Formula	Symmetry	System	Theory	Remark	Highest Γ-point phonon frequency [cm^-1]	lab value
ordered Ta0.5Nb0.5P	Imm2, no. 44	under biaxial strain of -3% in the (010) plane, other dimensions fixed	DFT-r2SCAN	without LO-TO splitting	430	-
Cs2HgS	Fm-3m, no. 225	-	vdW-DF-C09	without LO-TO splitting	120	-
ilmenite-type MgSiO3	-	under biaxial strain of +3% in the (0001) plane	MACE-MPA-0 (machine-learned potential)	without LO-TO splitting	721	unstrained MgSiO3 (R-3): highest zone-centre phonon = 802 cm⁻¹ (powder, 293 K, Raman spectroscopy)
AsCl5	P21/c, no. 14	-	PBE+D3(BJ)	without LO-TO splitting	400	-